With DFT (r2SCAN), we obtain for LiGaRh4O8 (lithium gallium rhodium oxide) [F-43m, #216] a heat of formation of -1.26 eV atom⁻¹. With DFT (r2SCAN), we obtain for Ta6Co16Si7 [Fm-3m] a heat of formation of -0.48 eV atom⁻¹. Calculations on intermetallic AuBe5 [F-43m, #216] with DFT (r2SCAN) yield a mass per unit volume of 7.09 g cm⁻³, a decomposition energy (negative if stable) of -8 meV atom⁻¹, an atomisation energy per atom of 3.83 eV atom⁻¹ and a DOS at EF of 0.15 per eV per atom. With DFT (r2SCAN), we obtain for Ta2VB4C [R-3m] a heat of formation of -0.72 eV atom⁻¹. With DFT (r2SCAN), we obtain for intermetallic Sr2Ga [I4/mmm, #139] an average volume per atom of 37.7 Å^3/atom. Calculations on NaBeAs (sodium beryllium arsenide) [P63/mmc, #194] with r2SCAN, on the structure from HSEsol yield an ε∞ (r2SCAN) of 7.07. With DFT (r2SCAN), we obtain for Ni2Sn3As3 (nickel tin arsenide) [R-3, #148] a heat of formation of -0.15 eV atom⁻¹. With DFT (r2SCAN), we obtain for YbPO4 [Cmcm] an average volume per atom of 13.0 Å^3/atom. Experimentally, YbPO4 (I41/amd) has a volume of 11.52 Å³/atom (diffraction).